Calculations on NiCu4 (I4/m) (+1.2% biaxial strain in the (001) plane) with DFT (PBEsol) yield a density of states N(E) averaged over approximately E$_{F}$ ± 0.2 eV of 0.431 states/eV per atom, a strain energy E$_{s}$ of 1.536 meV/atom and an average in-plane stress (tensile positive) of 1.754 GPa.
With PET-MAD-S 1.6 (machine-learned potential), we obtain for orthorhombic ScTi$_{2}$N$_{3}$ (Immm) a volume per atom of 10 A^3/atom.
Calculations on orthorhombic PdSi (-3.6% uniaxial strain along [001], other dimensions held) with hybrid DFT (HSE06) yield a wavenumber of the lowest-lying optical phonon at the Brillouin zone centre (negative if imaginary) of 99.10 cm-1.
With rVV10, we obtain for monoclinic Ag$_{2}$Br$_{3}$Cl (Pm) (remark: without LO-TO splitting) a highest-frequency Γ mode without LO–TO splitting of 212 cm-1.
With DFT (r2SCAN), we obtain for rhombohedral Na$_{7}$BiO$_{6}$ (R3) (remark: without LO-TO splitting) a highest-frequency Γ mode without LO–TO splitting of 542 cm-1.
With HSE03, we obtain for GaAgFr₂F₆ (Fm3̄m, No. 225) (+1.5% (111) biaxial strain, out-of-plane dimension fixed) a wavenumber of the lowest-lying optical phonon at the Brillouin zone centre (negative if imaginary) of 50.15 cm-1.
Calculations on chalcopyrite CdSnAs$_{2}$ with DFT (PBEsol) yield a volume per atom of 28 A^3/atom.
With DFT (r2SCAN), we obtain for orthorhombic ZrSi$_{2}$ (Cmcm) a length of lattice vector a of 3.688 Å, a unit cell dimension b of 14.86 Å, a cell length c of 3.666 Å, a calculated density of 4.870 g/cm³, an average nearest-neighbour interatomic distance of 2.571 Å and a shortest Si–neighbor distance in the first coordination shell of 2.391 Å. When ZrSi2 (Cmcm) is measured, a = 3.72, b = 14.76, c = 3.67 Å (diffraction, on the paper's own axes) and the density is 4.83 g/cm³.
Calculations on hexagonal Nb$_{4}$RuAlN$_{2}$ (P-6m2) with DFT (PBEsol) (remark: without LO-TO splitting) yield a highest-frequency Γ mode without LO–TO splitting of 580 cm-1.
With GFN1-xTB (tight binding), we obtain for tetragonal GeSi$_{2}$ (I-4m2) (-2% biaxial strain in the (001) plane) a volume per atom of 22 A^3/atom.
Calculations on C15 ZrCo$_{2}$ (-0.8% uniaxial strain along [001]) with DFT (PBEsol) yield a ρλ figure of merit for c-axis transport of 8.328 10⁻¹⁶ Ω m², a strain energy E$_{s}$ of 0.569 meV/atom and a σ (uniaxial, tension positive) of -1.759 GPa.
With MACE-MPA-0 (machine-learned potential), we obtain for tetragonal CdHg$_{2}$MgTe$_{4}$ (I-4) a volume per atom of 36 A^3/atom.